## Ba2Pd6Si (P-3m1)
r2SCAN results
net magnetic moment: 0.00 μB per atom

## PrNiB (P4/nmm)
r2SCAN results
remark: 4f moments left out
net magnetic moment: 0.00 μB per atom

## Dy(CN₂)F (Cmcm)
r2SCAN results
remark: 4f moments left out
net magnetic moment: 0.00 μB per atom

## Zr₂CTe₂ (P3̄m1)
r2SCAN results
net magnetic moment: 0.00 μB per atom

## 1T-MnSe2 (P-3m1)
r2SCAN results
volume: 22.2 Å³ per atom
lab value: MnSe2 (Pa-3): volume 22.02 Å³/atom (diffraction)

## lutetium copper oxide LuCuO₂ (R3̄m)
HSE06 results
computed least direct gap: 4.09 eV
computed band gap with spin-orbit coupling: 3.84 eV
density: 7.65 g/cm³
energy above competing phases: -6 meV/atom

## nickel manganese fluoride NiMnF₈ (P4̄2₁m)
r²SCAN+rVV10 results
density: 4.07 g/cm³
energy above competing phases: 23 meV/atom
cohesive energy: 3.64 eV/atom

## KHTe2O6F2 (P-1)
r²SCAN+rVV10 results
formation energy: -1.47 eV per atom

## As₂S₃ (I2₁3)
HSE06 results
computed least direct gap: 3.23 eV
lab value: As2S3 (phase not stated): smallest direct gap 2.9 eV (single crystal, 10 K, strong direct-transition edge, optical absorption)

## PaOI₃ (C2/m), (201̄) facet
r²SCAN+rVV10 results
surface energy: 0.10 J/m²

## magnesium manganese nitride Mg₂MnN₂ (P3̄m1)
r²SCAN+rVV10 results
volume: 11.2 Å³ per atom

## Li₂₄Hf₁₂AsN₂₃ (P31m)
r2SCAN results
density: 7.32 g/cm³
energy above competing phases: 66 meV/atom
cohesive energy: 5.10 eV/atom

## PdBi (P63/mmc)
r2SCAN results
net magnetic moment: 0.00 μB per atom

## La3Si2 (P4/mbm)
r2SCAN results
shear modulus: 31 GPa
Young's modulus: 80 GPa

## MoTeSe (P321)
HSE06 results
computed least direct gap: 1.26 eV

## PbCu₈Si₃Se₁₂ (P1)
r²SCANh results
density: 5.61 g/cm³
energy above competing phases: 50 meV/atom

## Nb9O21(PO4) (I-4), (101) surface
r2SCAN results
surface energy: 0.93 J/m²

## magnesium beryllium cadmium hydride Mg₃Be₄CdH₁₆ (P4̄)
r2SCAN results
shear modulus: 10 GPa
Young's modulus: 23 GPa

## Ca4CdO5 (C2/m), Na on Ca's site
the study of a defect (r²SCAN, against HSE06's band edges) results
defect's formation energy in mid-gap, under the growth that favours it: -0.56 eV

## MoSi₂P₄ (R3m)
r2SCAN results
density: 3.42 g/cm³
energy above competing phases: -14 meV/atom
cohesive energy: 4.43 eV/atom

## silver tungsten telluride Ag₂WTe₄ (I4̄2m)
r2SCAN results
formation energy: -0.02 eV per atom

## lanthanum vanadium oxide La₅V₂O₁₂ (C2)
r²SCAN+U results
energy of a vacancy of O in a face: 3.61 eV

## tantalum cobalt osmium nitride Ta₃Co₂OsN (Fd3̄m)
r2SCAN results
volume: 13.1 Å³ per atom

## indium tungsten molybdenum oxide In₂W₂Mo₃O₁₀ (P1̄)
r2SCAN results
remark: with spin-orbit coupling
energy above competing phases: 123 meV/atom

## BaAg₂GeS₄ (P3₁21)
r²SCAN+rVV10 results
formation energy: -0.92 eV per atom

## HfZrTiSi₄SbSe (Cmcm)
r2SCAN results
shear modulus: 57 GPa
Young's modulus: 137 GPa

## LiCrGeO₄ (P4₁22)
r²SCAN+U results
net magnetic moment: 0.00 μB per atom

## Ca3MoO6 (R-3)
r2SCAN results
volume: 13.8 Å³ per atom

## scandium indium oxide ScIn₂O₂ (R3̄m)
r2SCAN results
states at Fermi level: 0.15 per eV per atom

## iron gallium chromium oxide FeGaCrO₄ (Imma)
r²SCAN+U results
largest atomic moment: 3.34 μB
magnetisation: 0.00 T
lead of parallel spins over the best other order: -27 meV per magnetic atom

## yttrium scandium oxide YSc₂O₄ (Cmcm), neutral O vacancy (V_O), O-rich
r2SCAN results
formation energy: 6.60 eV

## hafnium indium nitride Hf₃In₂N₂ (C2/m)
r2SCAN results
net magnetic moment: 0.00 μB per atom